Calculated properties

Q: What does DFT (PBEsol) give for GaAlPSb (R3m) (biaxially strained by +3% in the (10-10) plane)?
A: The volume is 25.3 Å^3/atom.

Task: estimate the PET-OMat-S (machine-learned potential) result for TaInAs (C2) (remark: without LO-TO splitting).
Answer: top zone-centre optical mode 225 cm-1

Q: What does SevenNet-l3i5 (machine-learned potential) give for Cr2SiO4 (chromous orthosilicate) (Fddd) (uniaxial strain ε = -3% along [001])?
A: The E(ε) − E(0) is 8.502 meV atom⁻¹ and the uniaxial stress σ (positive in tension) is -7.879 GPa.

Task: estimate the DFT (PBEsol) result for Al2SiO5 (C2/c).
Answer: energy relative to the Pnma phase 33.72 meV atom⁻¹

Q: What does DFT (PBEsol) give for ordered W0.25Mo0.75C (P63/mmc) (biaxially strained by +2.4% in the (0001) plane)?
A: The volume is 10.7 Å^3/atom.

Task: estimate the r2SCAN meta-GGA result for HfW2MoN4 (P-3m1).
Answer: volume 10.4 Å^3/atom

Q: What does DFT (PBE) give for LaPtInSi2 (Pmm2) (uniaxial strain ε = -1% along [100])?
A: The volume is 20.5 Å^3/atom.

Q: What does PBEsol+U give for CuSbF4 (R-3m)?
A: The theoretical min. direct gap is 2.829 eV.

Task: estimate the HSE06 hybrid DFT result for a two-dimensional (2D) nanosheet of PtSe2 (platinum(IV) selenide) (in-plane ε_xx = ε_yy = +4.8%).
Answer: theoretical min. direct gap 1.553 eV

Q: What does rVV10 give for K2ZnF2Cl2 (I4/mmm)?
A: The hole effective mass m_h* harmonically averaged over directions is 0.882 mₑ.

Task: estimate the DFT (PBE) result for ordered PdGe0.25Si0.75 (R3) (in the Co4GeSi3 lattice).
Answer: density of states N(E) averaged over approximately E_F ± 0.2 eV 0.256 states/eV per atom

Q: What does DFT (PBEsol) give for TiRuO4 (P21/c) (external pressure of 10 GPa)?
A: The volume is 9.2 Å^3/atom.

Q: What does DFT (PBEsol) give for Fe2AsBr (P-6m2) (external pressure of 10 GPa) (remark: doubtful)?
A: The density of states N(E) averaged over approximately E_F ± 0.2 eV is 0.880 states/eV per atom and the spin polarization near the Fermi level is -50.41 %.

Q: What does r2SCAN meta-GGA give for HfAl (P-6m2)?
A: The volume is 19.4 Å^3/atom.

Task: estimate the r2SCAN meta-GGA result for MoPAs (Cm) (uniaxial strain ε = +1.6% along [100]).
Answer: longest center-to-vertex distance in the Mo coordination polyhedron 3.241 Å and strain averaged over the two transverse directions -0.318 %

Task: estimate the DFT (PBEsol) result for Zn3InGaO6 (R3m).
Answer: volume 11.8 Å^3/atom

Q: What does HSE06@PBE give for a sheet of GaS?
A: The E_vac − E_CBM is 3.46 eV.

Q: What does vdW-DF-cx give for ordered SnS0.75Te1.25 (Pm)?
A: The volume is 28.6 Å^3/atom.

As measured, SiS2 (Ibam) has a = 5.564 Å (structure determination, on the paper's own axes). As measured, SiS2 (orthorhombic, Ibam) at ambient pressure has a density of 2.04 g/cm³.
Task: estimate the PBE+D3(BJ) result for orthorhombic silicon(IV) sulfide (Ibam) (external pressure of 8 GPa).
Answer: cell parameter a 5.123 Å, length of lattice vector b 8.039 Å, lattice parameter c 5.352 Å, crystal density 2.779 g/cm³, average nearest-neighbor distance 2.113 Å and shortest center-to-vertex distance in the Si coordination polyhedron 2.113 Å

Q: What does r2SCAN meta-GGA give for Ti2CSn MAX phase (P63/mmc)?
A: The volume is 14.9 Å^3/atom.

Task: estimate the DFT (PBE) result for brookite TiO2 (Pbca).
Answer: longest center-to-vertex distance in the Ti coordination polyhedron 2.095 Å

Task: estimate the rVV10 result for Ca2SnGeF8 (P4mm) (external pressure of 4 GPa).
Answer: theoretical E_gap 3.50 eV

Task: estimate the GFN1-xTB (tight binding) result for SnGe2 (P3m1).
Answer: volume 27.1 Å^3/atom

Q: What does PET-OMAD-S (machine-learned potential) give for cubic titanium disulphide?
A: The lowest optical-branch frequency at the BZ center (negative for an imaginary mode) is 98.68 cm-1.

Task: estimate the DFT (PBE) result for LaFe3Si2 (P6/mmm) (remark: not the ground state).
Answer: lowest optical-branch frequency at the BZ center (negative for an imaginary mode) 82.72 cm-1

Task: estimate the PBE0@PBE result for HfSn3O8 (C222) ((001) biaxial strain, ε_∥ = -2.25%, ε_⊥ = 0).
Answer: theoretical min. direct gap 5.447 eV

Q: What does r2SCAN meta-GGA give for TaN (tantalum(III) nitride) (P63mc)?
A: The stiffness matrix element C33 is 550.1 GPa, the stiffness matrix element C44 is 57.03 GPa, the Poisson's ratio (Hill) is 0.364, the longitudinal wave speed c_L in a polycrystal is 5.445 km s⁻¹, the isotropic aggregate V_S is 2.515 km s⁻¹ and the Debye temperature from elastic constants is 358.7 K.

Q: What does DFT-LDA give for In6GeS (P-6m2)?
A: The density of states N(E) averaged over approximately E_F ± 0.2 eV is 0.399 states/eV per atom.

Task: estimate the DFT (PBEsol) result for CuBiO2 (Immm) (-2.25% biaxial strain in the (010) plane).
Answer: hole effective mass m_h* harmonically averaged over directions 1.270 mₑ, E(ε) − E(0) 10.44 meV atom⁻¹ and average in-plane normal stress (+ tensile, − compressive) -4.442 GPa

Task: estimate the DFT (PBEsol) result for Pb3Ti2SnO9 (P4mm).
Answer: theoretical min. direct gap 2.075 eV

Task: estimate the DFT (PBEsol) result for Sc6InN7 (R-3m) (-3% biaxial strain in the (0001) plane).
Answer: ε_zz (z normal to the (0001) plane) 1.488 %

Q: What does PBE+D3(BJ) give for ordered Ge0.9Si0.1 (R3m) (remark: doubtful: it includes the strain energy of another functional's geometry)?
A: The heat of formation is 0.01 eV per atom.